Computed values

YAgO2 [P63/mmc] by LDA -> V/N 15.7 Å³/atom
tetragonal elemental rubidium [No. 139] by PET-OMat-S (machine-learned potential) (remark: doubtful) -> V/N 90.2 Å³/atom [experimental value: Rb (Im-3m): volume = 88.37 Å³/atom (77 K, diffraction)]